DFT results

With HSE06, we obtain for ferroelectric lithium tantalate a theoretical E<sub>gap</sub> of 5.42 eV. As measured, LiTaO3 (R3c) has a band gap of 4.7 eV.

With HSE12s, we obtain for VTi<sub>2</sub>SiC<sub>4</sub> (space group P3m1) (-0.5% axial strain in the [11-20] direction) a theoretical E<sub>gap</sub> of 0.00 eV.

With MS2, we obtain for Li<sub>2</sub>AuH<sub>5</sub> (space group I4mm) a theoretical E<sub>gap</sub> of 0.36 eV.

With rSCAN, we obtain for HfPt<sub>2</sub>Cu (space group I4/mmm) a theoretical E<sub>gap</sub> of 0.00 eV.

Calculations on orthorhombic zinc germanium nitride (-1% axial strain in the [100] direction) with BLYP yield a theoretical E<sub>gap</sub> of 2.03 eV. In experiments on ZnGeN2 (Pna21), the band gap is 3.4 eV (vapor-liquid-solid grown, photoluminescence).

Calculations on Ag2Ga2S3Te (space group C2) (-1.5% biaxial strain in the (010) plane) with r2SCAN yield a theoretical E<sub>gap</sub> of 1.34 eV.

With CAM-B3LYP+SOC, we obtain for germanium dioxide (space group C2/c) a theoretical E<sub>gap</sub> of 8.40 eV. In experiments on GeO2 (rutile, P42/mnm), the band gap is 4.68 eV.

With LDA (VWN), we obtain for Rh<sub>3</sub>Ga (space group Pm-3m) a theoretical E<sub>gap</sub> of 0.00 eV.

With r2SCAN+D3(BJ), we obtain for CsScGeBr<sub>6</sub> (space group P312) (+4.5% [11-20]/[0001] shear strain) a theoretical E<sub>gap</sub> of 3.01 eV.

Calculations on Zn2GeTe4 (space group I-42m) with HSE06 yield a theoretical E<sub>gap</sub> of 1.35 eV.

Calculations on NbMo<sub>2</sub> (space group Cmcm) (under 6 GPa) with HSE06 yield a theoretical E<sub>gap</sub> of 0.00 eV.

Calculations on w-boron arsenide with GFN1-xTB (tight binding) yield a theoretical E<sub>gap</sub> of 2.00 eV. Measurements on BAs (zincblende, F-43m) find a band gap of 1.83 eV (single crystal, UV-Vis transmission).